HSE06 predicts that Sr3Al2O6 [P21] has a theoretical least direct gap of 4.67 eV. In the lab, Sr3Al2O6 (Pa-3) shows a band gap of 6.3 eV. HSE06 gives Zn$_{2}$SiSe$_{4}$ [I$\bar{4}$, No. 82] a theoretical least direct gap of 2.82 eV. HSE06 gives orthorhombic calcium hafnate a theoretical least direct gap of 6.17 eV and a theoretical band gap with spin-orbit coupling of 6.11 eV. HSE06 predicts that RuSi2 [Cmce] has a theoretical least direct gap of 1.14 eV and a theoretical band gap with spin-orbit coupling of 1.12 eV. HSE06 gives Y$_{3}$CoO$_{6}$ [R$\bar{3}$, No. 148] a theoretical least direct gap of 4.53 eV. r2SCANh predicts that RbAg$_{5}$Se$_{3}$ [P4/nbm, No. 125] has a theoretical least direct gap of 0.24 eV, a density of 6.92 g/cm³ and an energy above competing phases of 9 meV/atom. HSE06 gives SrGaSiH [P3m1] a theoretical least direct gap of 1.73 eV and a theoretical band gap with spin-orbit coupling of 0.95 eV. HSE06 gives LiZn$_{2}$GaS$_{4}$ [I$\bar{4}$2m, No. 121] a theoretical least direct gap of 3.67 eV, a density of 3.48 g/cm³ and an energy above competing phases of 1 meV/atom. HSE06 gives CuCdAlS$_{3}$ [Cm, No. 8] a theoretical least direct gap of 1.93 eV and a theoretical band gap with spin-orbit coupling of 1.93 eV. r2SCANh predicts that ilmenite-type manganese metastannate [R$\bar{3}$, No. 148] has a theoretical least direct gap of 2.21 eV, a theoretical band gap with spin-orbit coupling of 2.14 eV, a density of 6.16 g/cm³ and an energy above competing phases of 5 meV/atom. HSE06 gives SnSiO$_{3}$ [P2/c, No. 13] a theoretical least direct gap of 3.39 eV. HSE06 predicts that SrCdGeS$_{4}$ [Ama2, No. 40] has a theoretical least direct gap of 3.35 eV and a theoretical band gap with spin-orbit coupling of 3.35 eV. Experimentally, SrCdGeS4 (Ama2) has a band gap of 2.6 eV (orthorhombic) and a band gap of 2.6 eV (powder).